{"formula": "NaZnAs", "sg": "P4/nmm", "xc": "DFT-PBE", "V/N [Å3/atom]": 20.9}
{"formula": "ZnAuAlO4", "sg": "R3m", "case": "P = 16 GPa", "xc": "DFT-PBEsol", "V/N [Å3/atom]": 10.5}
{"formula": "ZrTa6C7", "sg": "R-3m", "case": "P = 4 GPa", "xc": "DFT-PBEsol", "V/N [Å3/atom]": 11.0}
{"formula": "ordered GaP0.25As0.5Sb0.25", "sg": "Pm", "case": "-3.6% (001) biaxial strain", "xc": "GFN1-xTB (tight binding)", "V/N [Å3/atom]": 23.7}
{"formula": "PtCuAsS2", "sg": "Cmc2_1", "case": "-2.4% strain applied along the [010] axis", "xc": "DFT-r2SCAN", "V/N [Å3/atom]": 17.3, "experiment": "unstrained PtCuAsS2 (Cmc21): volume 17.45 Å³/atom (diffraction)"}
{"formula": "ZrPtSi2", "sg": "Pmn2_1", "case": "+1.2% (001) biaxial strain", "xc": "DFT-PBEsol", "V/N [Å3/atom]": 15.7}
{"formula": "L10 AuCu", "case": "+2% (001) biaxial strain", "xc": "EAM (force field)", "V/N [Å3/atom]": 14.4, "experiment": "unstrained AuCu (P4/mmm): volume 14.39 Å³/atom (diffraction)"}
{"formula": "Ge2Si9C", "sg": "P3m1", "xc": "PBE+D3", "V/N [Å3/atom]": 19.2}
{"formula": "HfTi2VO8", "sg": "Pmmm", "case": "-2% strain applied along the [001] axis", "xc": "DFT-PBE", "V/N [Å3/atom]": 10.9}
{"formula": "PbGeAs2", "sg": "R3m", "xc": "r2SCAN+D3(BJ)", "V/N [Å3/atom]": 30.2}
{"formula": "W6Mo", "sg": "Fmmm", "xc": "GFN1-xTB (tight binding)", "V/N [Å3/atom]": 17.3}
{"formula": "ordered Hf0.5Zr0.25Ti0.25O2", "sg": "C222", "case": "+2.4% (001) biaxial strain", "xc": "DFT-PBE", "V/N [Å3/atom]": 13.8}
{"formula": "Al3NP2", "sg": "P3m1", "xc": "DFT-r2SCAN", "V/N [Å3/atom]": 16.8}
{"formula": "YAlN2", "sg": "P3m1", "xc": "DFT-r2SCAN", "V/N [Å3/atom]": 14.2}
{"formula": "NiAl5", "sg": "C2/m", "xc": "EAM (force field)", "V/N [Å3/atom]": 14.7}
{"formula": "TaO2Br", "sg": "P4/mmm", "xc": "MACE-MPA-0 (machine-learned potential)", "V/N [Å3/atom]": 20.1}
{"formula": "TaNiGe2Si2", "sg": "F222", "xc": "DFT (LDA)", "V/N [Å3/atom]": 14.3}
{"formula": "cubic SrTiO3", "sg": "Pm-3m", "case": "+1.6% strain applied along the [111] axis", "xc": "DFT-PBE", "V/N [Å3/atom]": 12.3, "experiment": "unstrained SrTiO3 (Pm-3m): volume 11.91 Å³/atom (diffraction)"}
{"formula": "Ag2In", "sg": "Pmm2", "case": "-1.2% (100) biaxial strain", "xc": "PET-OMAD-S (machine-learned potential)", "V/N [Å3/atom]": 18.6}
{"formula": "Nb3Al3C5", "sg": "P6_3/mmc", "xc": "DFT-PBEsol", "V/N [Å3/atom]": 11.1}
{"formula": "Fe6PtNi", "sg": "P4/mmm", "case": "-1.5% strain applied along the [110] axis", "xc": "PET-OMat-S (machine-learned potential)", "remark": "doubtful: it relaxed to a cell whose proportions differ from the given one's by over 8%", "V/N [Å3/atom]": 12.2}
{"formula": "α-quartz SiO2", "sg": "P3121", "xc": "AM05+U", "V/N [Å3/atom]": 13.3, "experiment": "volume 12.58 Å³/atom (diffraction)"}
{"formula": "Mn3O4", "sg": "Fdd2", "xc": "PET-OMat-S (machine-learned potential)", "remark": "doubtful", "V/N [Å3/atom]": 12.0, "experiment": "Mn3O4 (I41/amd): volume 11.21 Å³/atom (diffraction)"}
{"formula": "CSi7", "sg": "I-42m", "xc": "DFT-r2SCAN", "V/N [Å3/atom]": 17.1}